Simulation summary

triclinic F5 N2 P1 in #1 by PET-MAD-S 1.6+D3(BJ) (machine-learned potential) (remark: without LO-TO splitting) -> highest optical phonon frequency at Γ 2435 cm⁻¹
1T-PdSe2, -1% uniaxial strain parallel to [1-100] by HSEsol -> calculated VBM–CBM gap 0.0 eV [expt.: unstrained PdSe2 (layered pentagonal, Pbca): band gap 0.5 eV (optical transmission and reflection)]